Q: What does r2SCAN, from the optical spectrum give for Hf4CN3 (R-3m)?
A: The plasma frequency of the conduction electrons is 7.42 eV.

Task: estimate the r2SCAN, from the optical spectrum result for Sc2HfSe4 (Cmmm).
Answer: plasma frequency of the conduction electrons 4.05 eV

Q: What does r2SCAN+rVV10, from the optical spectrum give for La8Mg2P3S6 (R-3m)?
A: The plasma frequency of the conduction electrons is 3.44 eV.

Q: What does r2SCAN, from the optical spectrum give for Cu15O8 (R-3m)?
A: The plasma frequency of the conduction electrons is 1.33 eV.

Task: estimate the r2SCAN, from the optical spectrum result for Sm8Bi3O9 (I-4m2).
Answer: plasma frequency of the conduction electrons 4.07 eV

Task: estimate the r2SCAN+rVV10, from the optical spectrum result for Na3W2O7 (P42/mnm).
Answer: plasma frequency of the conduction electrons 2.88 eV

Task: estimate the r2SCAN+rVV10, from the optical spectrum result for Th2As3S (Pmma).
Answer: plasma frequency of the conduction electrons 4.73 eV

Q: What does r2SCAN, from the optical spectrum give for MgZr2N3 (Cmmm)?
A: The plasma frequency of the conduction electrons is 5.17 eV.

Task: estimate the r2SCAN, from the optical spectrum result for Li5Be12Al12 (I-43m) (wavelength: 1240, thickness: 10).
Answer: plasma frequency of the conduction electrons 3.75 eV

Task: estimate the r2SCAN, from the optical spectrum result for Li2BaTb2Sc2Te6 (R-3m).
Answer: plasma frequency of the conduction electrons 2.47 eV

Q: What does r2SCAN, from the optical spectrum give for ordered ZnGa0.5Al1.5 (P63/mmc)?
A: The plasma frequency of the conduction electrons is 8.54 eV.

Task: estimate the r2SCAN, from the optical spectrum result for Y14N9S5 (R-3m).
Answer: plasma frequency of the conduction electrons 3.66 eV

Q: What does r2SCAN, from the optical spectrum give for Rb6GaP2 (Ibam) (wavelength: 555, thickness: 200)?
A: The plasma frequency of the conduction electrons is 1.60 eV.

Q: What does PBEsol, from the optical spectrum give for Al2WCN2 (P3m1) (wavelength: 555, thickness: 200)?
A: The plasma frequency of the conduction electrons is 2.66 eV.

Task: estimate the r2SCAN, from the optical spectrum result for Li2Cu5S5 (R3m).
Answer: plasma frequency of the conduction electrons 3.06 eV

Task: estimate the r2SCAN+rVV10, from the optical spectrum result for Ba7Sn4Sb3O21 (R-3m).
Answer: plasma frequency of the conduction electrons 3.16 eV

Q: What does r2SCAN, from the optical spectrum give for IrTe2 (P-1)?
A: The plasma frequency of the conduction electrons is 3.21 eV.
Experimentally, IrTe2 (P-3m1) has a plasma energy of 4.84 eV (single crystal, in the basal plane, 300 K, reflectance).

Task: estimate the r2SCAN, from the optical spectrum result for BaN4 (Pnma).
Answer: plasma frequency of the conduction electrons 2.02 eV

Task: estimate the r2SCAN, from the optical spectrum result for DyHf3Ir2 (Pmc21).
Answer: plasma frequency of the conduction electrons 2.54 eV

Q: What does r2SCAN+rVV10, from the optical spectrum give for Tl3TaS2 (P-6m2)?
A: The plasma frequency of the conduction electrons is 5.34 eV.

Task: estimate the r2SCAN, from the optical spectrum result for Na3Li2Ge3 (P63/mcm).
Answer: plasma frequency of the conduction electrons 3.03 eV

Task: estimate the r2SCAN, from the optical spectrum result for Ca3In4O8 (I4/mmm).
Answer: plasma frequency of the conduction electrons 3.81 eV

Task: estimate the r2SCAN, from the optical spectrum result for Mg3AlHf12C4N12 (Im-3m).
Answer: plasma frequency of the conduction electrons 5.04 eV

Q: What does r2SCAN, from the optical spectrum give for Mg5PdSi (P4/mmm)?
A: The plasma frequency of the conduction electrons is 4.42 eV.